RbInSiO4 (Pna21)
functional: r2SCAN+rVV10
theoretical E_gap: 3.54 eV

cubic BaMoO3
functional: DFT (PBEsol)
lowest principal resistivity ρ_min at 300 K (phonon scattering only): 9.08 micro-ohm cm
ratio of the resistivity along the least conductive direction to that along the most conductive: 1.00
resistivity of a square wire of width 8 nm at 300 K: 16.0 micro-ohm cm

SrNdON (P4/mmm), temperature: 600, doping: 20
functional: scattering in proportion to the density of states in r2SCAN
Seebeck coefficient at 600 K and an electron concentration of 10²⁰ cm⁻³ with a scattering rate proportional to the density of states: -48 μV/K
thermoelectric power for 10²⁰ holes/cm³ at 600 K in the DOS scattering model: 138 μV/K

RbAlF4 (Amm2)
functional: r2SCAN meta-GGA
ΔEf: -3.62 eV/atom

Sc3ZrMo4C8 (P-3m1)
functional: DFT (PBEsol)
net magnetic moment μ: 0.00 Bohr magnetons per atom

Li3AuS2 (P42/mcm)
functional: r2SCAN+rVV10
average volume per atom: 17.2 Å3/atom
measured: Li3AuS2 (Ibam): volume = 17.04 Å³/atom (153 K, diffraction)

Na2Ca2Br3Cl3 (R3)
functional: r2SCAN meta-GGA
calculated density: 2.74 g/cc
energy above the convex hull of competing phases: 19 meV/atom
atomization energy per atom: 3.70 eV/atom

HgIn2Se2 (P-6m2)
functional: r2SCAN+rVV10
ΔEf: -0.47 eV/atom

LaBr4O2(ClO2) (Pc)
functional: r2SCAN+rVV10
ΔEf: -0.92 eV/atom

KCaF3 (Pm-3m)
functional: r2SCAN+rVV10
ΔEf: -3.72 eV/atom

Cs2InF5 (P4/mmm)
functional: r2SCAN meta-GGA
net magnetic moment μ: 0.00 Bohr magnetons per atom

LuCoB2 (Pnma)
functional: r2SCAN meta-GGA
calculated density: 9.86 g/cc
atomization energy per atom: 5.93 eV/atom
D(EF): 0.24 per eV per atom

CaHf2S4 (C2/m)
functional: r2SCAN meta-GGA
average volume per atom: 21.9 Å3/atom

ThSe2 (Amm2)
functional: rev-vdW-DF2
ΔEf: -1.79 eV/atom

MgCd (Pmma)
functional: r2SCAN, from the Fermi surface
⟨ωp⟩: 6.74 eV

BiCrS3 (R3c)
functional: r2SCAN+rVV10, averaged at 300 K
mean hole effective mass mh*: 0.81 m_e